Computed values

HSE06 run on orthorhombic Mg4La2PtAg(110) surface (Amm2, orthorhombic), 7.8 Å thick film finished: calculated band gap E_g = 0.00 eV
EV93 run on monoclinic KAgCdS2 (P2/c, monoclinic), neutral K-site vacancy, cell size N_atoms = 30 finished: calculated widest band gap in the vicinity of the Fermi level = 2.567 eV, calculated highest occupied to lowest unoccupied eigenvalue gap = 0.000 eV; vs observed: undoped KAgCdS2 (alloy, P-3m1): band gap = 1.92 eV (diffuse reflectance)